First-principles data

compound & space group & system & measured & method & remark & result \\
\hline
InRh2NiC (indium rhodium nickel carbide) & P4/mmm, tetragonal & with the lattice vectors of MgRh2NiC & - & PBEsol & - & magnetic moment 0.00 μB/atom \\
Ta2NbMo2Rh & I4/mmm & - & - & PET-MAD-S 1.6 (machine-learned potential) & - & mean atomic volume 16.5 Å³ per atom \\
Mn5Pt & Cmmm & - & - & PET-OMat-S (machine-learned potential) & - & ΔHf -0.12 eV atom⁻¹ \\
Na3HF2 & Immm, orthorhombic & - & - & r2SCAN & without LO-TO splitting & ω_max(Γ) 840 1/cm \\
BiScO3 & R3c & - & BiScO3 (C2): volume 13.73 Å³/atom (diffraction) & MACE-MPA-0 (machine-learned potential) & - & mean atomic volume 14.2 Å³ per atom \\
Ir5CuAl4 intermetallic & P4/mmm, tetragonal & - & - & N12 & - & density of states within about 0.2 eV of the Fermi energy 0.246 states/eV per atom \\
Au4CuGaAs & P4/mmm & - & - & HSE06 & doubtful: it relaxed to a cell whose proportions differ from the given one's by over 8% & ΔHf 0.00 eV atom⁻¹ \\
VRuIrPt intermetallic & Pmmm, orthorhombic & - & - & PBEsol+DMFT & - & theoretical energy band gap 0.00 eV \\